DFT results

Formula  Space group  Case  Theory  Remark  Result  measured
Cd5ZnSSe5  Cm  -1.2% uniaxial strain along [010]  GGA-PBE  -  hole mass (harmonic mean over directions) 0.177 m_e; energy relative to the unstrained cell 0.696 meV/atom; uniaxial stress, positive in tension -0.569 GPa  -
F2H2LaLi  R3m  -  PBE+D3(BJ)  doubtful  hole mass (harmonic mean over directions) 0.451 m_e  -
AlBN2  P-4m2  +1% biaxial strain parallel to (100)  PBEsol+D3  doubtful  hole mass (harmonic mean over directions) 0.724 m_e  -
h-boron nitride  P63/mmc  -  DFT-LDA  doubtful  hole mass (harmonic mean over directions) 0.909 m_e  -
ordered In0.5Al0.5P0.75As0.25  Amm2  -  GGA-PBEsol  -  hole mass (harmonic mean over directions) 0.212 m_e  -
Mg2N2Sr  P4mm  -0.5% uniaxial strain parallel to [100]  TPSS  doubtful  hole mass (harmonic mean over directions) 1.191 m_e  -
CsCl-type caesium hydride  -  [110], [001] shear strain component = +0.75%  DFT-LDA  doubtful  hole mass (harmonic mean over directions) 0.352 m_e  -
Sc2MgCdIn2O8  Pm  -  GGA-PBE  doubtful  hole mass (harmonic mean over directions) 3.161 m_e  -
InO6ScY2  R3  -  GGA-PBE  doubtful  hole mass (harmonic mean over directions) 2.811 m_e  -
AlB3N4  Imm2  -  rev-vdW-DF2  doubtful  hole mass (harmonic mean over directions) 1.123 m_e  -
GeO4Te  Cmmm  -  GGA-PBE  -  hole mass (harmonic mean over directions) 0.550 m_e  -
rutile GeO2  P42/mnm  -1.6% uniaxial strain along [100]  GLLB-SC  -  hole mass (harmonic mean over directions) 1.595 m_e  -
K3SbTe4  R3c  -2.4% uniaxial strain parallel to [11-20]  PW91  -  hole mass (harmonic mean over directions) 0.938 m_e  -
ordered Ba0.5Ca0.5HfO3  P4/mmm  -  mBJ  doubtful  hole mass (harmonic mean over directions) 1.501 m_e  -
GeSiO4  P-3m1  at 2 GPa  GGA-PBE  doubtful  hole mass (harmonic mean over directions) 1.931 m_e  -
CaClF  P4/nmm  ε_biax = +1.5% in the (001) plane, all other strains zero  optB88-vdW  doubtful  hole mass (harmonic mean over directions) 1.633 m_e  -
LiMnPO4  Pnma  +2.4% biaxial strain in the (001) plane  GGA-PBE  -  hole mass (harmonic mean over directions) 3.165 m_e; largest spin moment on one atom 4.535 μB; energy relative to the unstrained cell 6.331 meV/atom; mean in-plane stress, positive in tension 4.088 GPa  unstrained LiMnPO4 (Pnma): ordered moment 4.29 μB (for Mn)
ordered GeS0.125Se0.875  Pm  [010], [100] shear strain component = +3.6%  rev-vdW-DF2  -  hole mass (harmonic mean over directions) 0.393 m_e; energy relative to the unstrained cell 3.890 meV/atom; shear stress 1.493 GPa  -
B12PbSn  P4/mmm  12 GPa  GLLB-SC  doubtful  hole mass (harmonic mean over directions) 0.389 m_e  -
O6SnSr2Zr  I4/m  +1.5% biaxial strain parallel to (100)  GGA-PBEsol  doubtful  hole mass (harmonic mean over directions) 2.268 m_e  -
Ba2O9PbTi3  P4/mmm  5 GPa  r²SCAN  doubtful  hole mass (harmonic mean over directions) 1.499 m_e  -
Al2CS  P3m1  -2.4% biaxial strain parallel to (11-20)  GGA-PBE  doubtful  hole mass (harmonic mean over directions) 0.539 m_e  -
YGaN2  P3m1  -  GGA-PBE  doubtful  hole mass (harmonic mean over directions) 1.721 m_e  -
ordered ZnS0.6Se0.4  Cm  +3% uniaxial strain parallel to [001]  r²SCAN  -  hole mass (harmonic mean over directions) 0.361 m_e; energy relative to the unstrained cell 6.474 meV/atom; uniaxial stress, positive in tension 3.410 GPa  -